Calculated properties

According to r2SCAN, Zn₂MoO₄(TeO₃) (P2₁) has a refractive index n for polarisation along θ = 53° from z, φ = 180° from x of 1.930, a n_b of 1.933 and a refractive index n for polarisation along θ = 37° from z, φ = 0° from x of 2.001. According to r2SCAN and r2SCAN+rVV10, zinc aluminum telluride (P-42m) has a n (E ⊥ c) of 2.721 and a n (E ∥ c) of 2.731. According to r2SCAN, brownmillerite Sr₂ScGaO₅ has an index of refraction for a-polarized light of 1.891, a n_b of 1.925 and a n (E ∥ c) of 1.915. At the r2SCAN level, ordered ZnTe₀.₂₅Se₀.₇₅ (R3m) shows a n (E ⊥ c) of 2.616 and a n (E ∥ c) of 2.610. According to r2SCAN, Dy₂Be₂GeO₇ (P-42₁m) has a n (E ⊥ c) of 1.897 and a n (E ∥ c) of 1.856. According to r2SCAN, Ba2Cu2O5 (Pna21) has an index of refraction for a-polarized light of 2.563, a n_b of 1.913 and a n (E ∥ c) of 2.276. According to r2SCAN, chalcopyrite zinc silicon nitride has a n (E ⊥ c) of 2.213 and a n (E ∥ c) of 2.182. When ZnSiN2 (Pna21) is measured, the refractive index is 2.18 (film, at 676.4 nm, in the basal plane, TM guided mode, assumed to be n_y) and the refractive index is 2.205 (film, at 676.4 nm, along c, TE max guided mode, assumed to be n_z). At the r2SCAN level, KZn(BH4)3 (R3) shows a n (E ⊥ c) of 1.528 and a n (E ∥ c) of 1.446. At the r2SCAN level, silicon(IV) oxide (Cmc2₁) shows an index of refraction for a-polarized light of 1.399, a n_b of 1.402 and a n (E ∥ c) of 1.414. Measurements on SiO2 (phase not stated) find a refractive index of 1.52 (at 2000 nm, in the basal plane, crystalline). Measurements on SiO2 (quartz, P3121) find a refractive index of 1.553 (at 589 nm, along c, rose quartz). At the r2SCAN level, low-cristobalite aluminium orthophosphate (C222₁) shows an index of refraction for a-polarized light of 1.466, a n_b of 1.466 and a n (E ∥ c) of 1.463. When AlPO4 (P3121) is measured, the refractive index is 1.5034 (at 2000 nm, in the basal plane, minimum deviation in a prism) and the refractive index is 1.532 (at 589 nm, along c). According to r2SCAN, C4H6O7Sr (P21) has a n_b of 1.558, a refractive index n for polarisation along θ = 68° from z, φ = 180° from x of 1.561 and a refractive index n for polarisation along θ = 22° from z, φ = 0° from x of 1.593. According to r2SCAN and r2SCAN+rVV10, ordered SnSe₀.₇₅S₀.₂₅ (Pm) has a refractive index n for polarisation along θ = 84° from z, φ = 0° from x of 3.684, a refractive index n for polarisation along θ = 6° from z, φ = 180° from x of 3.772 and a n_b of 3.942. According to r2SCAN, Ag₂Ga₂SeS₃ (C2) has a refractive index n for polarisation along θ = 82° from z, φ = 0° from x of 2.523, a n_b of 2.569 and a refractive index n for polarisation along θ = 8° from z, φ = 180° from x of 2.597. At the r2SCAN and r2SCAN+rVV10 level, barium oxide chloride (P6₃mc) shows a n (E ⊥ c) of 1.731 and a n (E ∥ c) of 1.735. According to r2SCAN and r2SCAN+rVV10, chromic anhydride (Ama2) has an index of refraction for a-polarized light of 2.277, a n_b of 1.897 and a n (E ∥ c) of 1.826. When CrO3 (Ama2) is measured, the refractive index is 1.874 (film, at 564 nm) and the refractive index is 1.634 (film, at 193 nm). At the r2SCAN level, Zr₃GeO₈ (I-42m) shows a n (E ⊥ c) of 2.216 and a n (E ∥ c) of 2.131. At the r2SCAN and r2SCAN+rVV10 level, BSeF (R3m) shows a n (E ⊥ c) of 2.320 and a n (E ∥ c) of 1.604. At the r2SCAN and r2SCAN+rVV10 level, ordered ZnTe₀.₅Se₀.₅ (P-4m2) shows a n (E ⊥ c) of 2.680 and a n (E ∥ c) of 2.679. According to r2SCAN, MgSc₂SnO₆ (R3) has a n (E ⊥ c) of 2.014 and a n (E ∥ c) of 1.961. At the r2SCAN level, alpha-ZnP2 (P43212) shows a n (E ⊥ c) of 3.043 and a n (E ∥ c) of 2.927. Experiment gives it a refractive index of 3.28 (single crystal, at 632.8 nm, in the basal plane, 293 K) and a refractive index of 3.115 (single crystal, at 632.8 nm, along c, 293 K). According to r2SCAN, W₂MoTe₆ (P-6m2) has a n (E ⊥ c) of 4.167 and a n (E ∥ c) of 2.608. According to r2SCAN, KLiSi₂O₅ (P2₁) has a refractive index n for polarisation along θ = 54° from z, φ = 0° from x of 1.540, a refractive index n for polarisation along θ = 36° from z, φ = 180° from x of 1.550 and a n_b of 1.553. Experiment gives KLiSi2O5 (phase not stated) a refractive index of 1.54 (at 589 nm, middle principal value). At the r2SCAN level, HgBeS2 (I-42d) shows a n (E ⊥ c) of 2.633 and a n (E ∥ c) of 2.482. According to r2SCAN, Ba(BF₄)F (Pmn2₁) has an index of refraction for a-polarized light of 1.468, a n_b of 1.454 and a n (E ∥ c) of 1.470.